Computed values

compound & space group & method & mean atomic volume [Å³ per atom] & experimental value \\
\hline
CuCrF6 & P-31c & r2SCAN+U & 10.6 & - \\
FeCuCs2F6 & I4/mmm, #139 & r2SCAN+U & 17.1 & - \\
Ru2ZnSi2 & I4/mmm & DFT (r2SCAN) & 15.3 & - \\
ZnAuLaGe & Amm2, #38 & DFT (r2SCAN) & 21.7 & - \\
TlAlSe2 & I4/mcm & r2SCAN+rVV10 & 25.9 & - \\
La2CuSnO6 & P21/c & r2SCAN+rVV10 & 13.0 & - \\
LuPbNaF6 & P3, #143 & PBE0 & 13.3 & - \\
Cu2ThO4 & I41/a & DFT (r2SCAN) & 11.9 & - \\
AuYGe & P63mc, #186 & DFT (r2SCAN) & 22.0 & - \\
K4MgBeSi4O12 & I-4 & DFT (r2SCAN) & 18.0 & - \\
BaCl2·2H2O & C2/c, #15 & DFT (r2SCAN) & 14.4 & BaH4Cl2O2 (P21/c): volume 14.52 Å³/atom (diffraction) \\
HgGeTeO6 & P312, #149 & DFT (r2SCAN) & 12.4 & - \\
LiInSn & P63mc & DFT (r2SCAN) & 24.8 & LiInSn (F-43m): volume 24.80 Å³/atom (diffraction) \\
Fe2AgCs2O3 & P63/m, #176 & DFT (r2SCAN) & 22.5 & - \\
Ag2BaSnSe4 & I222 & DFT (PBE) & 29.4 & volume 27.81 Å³/atom (298 K, diffraction) \\
Co2F5 & C2/c, #15 & r2SCAN+U & 12.0 & - \\